First-principles data

W (space group Fd-3m)
functional: MACE-MPA-0 (machine-learned potential)
volume per atom: 16.7 Å³/atom
experiment: W (Im-3m): volume = 15.85 Å³/atom (diffraction)

Y$_2$ZnPtO$_6$ (space group #12)
functional: HSE06
volume per atom: 11.9 Å³/atom